DFT results

PET-OMAD-S (machine-learned potential) predicts that Ta2NbCN2 [Amm2] has a heat of formation of -0.99 eV atom⁻¹. DFT-LDA predicts that a neutral Pt-on-Pd antisite in PtPdSe2S2 [P21/c] (24-atom cell, from the pure elements) has a formation energy E_f of 0.06 eV. r2SCAN meta-GGA predicts that a sheet of BN [Fmm2] (2 ML) has a valence band maximum below the vacuum level of 5.97 eV. PET-OMat-S+D3(BJ) (machine-learned potential) predicts that Rb2PtC2 [P-3m1] has a volume of 26.0 Å3/atom. Experiment gives it a volume of 26.08 Å³/atom (diffraction).